DFT results

1. InGaSSe [P63mc], 2D form, layer count 2: r2SCAN+D3(BJ) (remark: doubtful) ionization energy 6.05 eV
2. ordered Sn0.25Si0.25Ge0.5 [C2/m], (100) surface plane, hydrogen-terminated film, 20.5 Å thick: AM05 ionization energy 4.19 eV
3. B1 lead telluride, (001) surface plane, 12.9 Å thick film: vdW-DF-cx ionization energy 4.66 eV; vs expt.: PbTe (Fm-3m): ionisation energy 5 eV (photoemission threshold)
4. Janus SnSSe [P3m1], sheet, 1 layer: DFT-LDA (remark: doubtful) ionization energy 6.19 eV
5. ordered Mg0.6Zn0.4O [C2/m], (100) surface plane, 8.6 Å thick film: DFT-LDA ionization energy 4.37 eV
6. CdCl2-type cobalt chloride, 2D form, layer count 4: rVV10 ionization energy 6.59 eV
7. InGaNAs [P3m1], (11-20) surface, 7.4 Å film: GGA-PBE ionization energy 4.69 eV
8. SnBiSbTe4 [R3m], 2D form, 1L: optB88-vdW (remark: doubtful) ionization energy 5.06 eV
9. GST [Cm], (010) surface plane, 6.1 Å thick film: HSE ionization energy 4.82 eV
10. SiGe3H, 2D form, Br-terminated in place of the outermost H: DFT-LDA ionization energy 5.52 eV
11. Al3InAsSb3 [R3m], (11-20) surface plane, 4.3 Å thick film: GGA-PBEsol ionization energy 4.29 eV
12. bismuth antimonide [R3m], (11-20) surface plane, 4.4 Å thick film: GGA-PBEsol ionization energy 4.20 eV
13. Si3H [P-3m1], sheet, 2 layers: rev-vdW-DF2 ionization energy 4.83 eV
14. RbInTe2 [I4/mcm], (101) surface plane, 11.3 Å thick film: HSE06@PBE ionization energy 5.16 eV
15. α-rubidium tetrafluoroaluminate [P4/mbm], (100) surface plane, 10.4 Å thick film: DFT-LDA ionization energy 7.55 eV
16. BiSbSeTe2 [R3m], sheet, 1 layer: DFT-LDA ionization energy 5.17 eV
17. Sn2Ge4Se3Te3 [Cm], (010) surface plane, 12.5 Å thick film: GGA-PBE ionization energy 4.49 eV
18. Si3N4, (0001) film, about 7 Å thick: GGA-PBEsol ionization energy 5.81 eV
19. ordered CdSe0.5Te0.5 [P3m1], (11-20) surface plane, 4.4 Å thick film: DFT-LDA ionization energy 5.84 eV
20. SnPtS2Se2 [P2/m], 2D form, layer count 3: r2SCAN+rVV10 ionization energy 6.07 eV
21. AlIn3Se4 [P1], sheet, 2 layers: DFT-LDA (remark: doubtful) ionization energy 5.44 eV
22. orthorhombic MgGeN2 [Pna21], (100) surface, 13.7 Å film: AM05 ionization energy 4.60 eV
23. calcium chloride [Fm-3m], (110) surface plane, 9.4 Å thick film: rev-vdW-DF2 ionization energy 6.39 eV
24. wurtzite indium antimonide [P63mc], (11-20) surface plane, 4.6 Å thick film: DFT-LDA ionization energy 5.15 eV; vs expt.: InSb (F-43m): ionisation energy 4.77 eV
25. zinc-blende indium nitride, (110) surface plane, 10.6 Å thick film: PBE+D3(BJ) ionization energy 5.20 eV
26. ScSbSe2Te [R3m], 2D form, layer count 2: DFT-LDA (remark: doubtful) ionization energy 5.84 eV
27. HgZnTe2 [R3m], (11-20) surface, 11.3 Å film: HSE ionization energy 5.54 eV
28. rutile (titanium dioxide), (100) surface plane, 4.6 Å thick film: WC ionization energy 7.95 eV; vs expt.: TiO2 (P42/mnm): ionisation energy 8.2 eV ((110) face)
29. zinc-blende GaP [F-43m], (110) surface, 15.4 Å film: GGA-PBEsol ionization energy 5.29 eV; vs expt.: ionisation energy 5.95 eV ((110) face)
30. BiVO4 [P4/nbm], (100) surface, 11.2 Å film: r2SCAN+rVV10 ionization energy 7.32 eV
31. PbSnSSe [R3m], (11-20) surface plane, 8.4 Å thick film: revPBE ionization energy 4.34 eV
32. Sc2TiSiO7 [Cm], (010) surface plane, 8.8 Å thick film: RPBE ionization energy 6.07 eV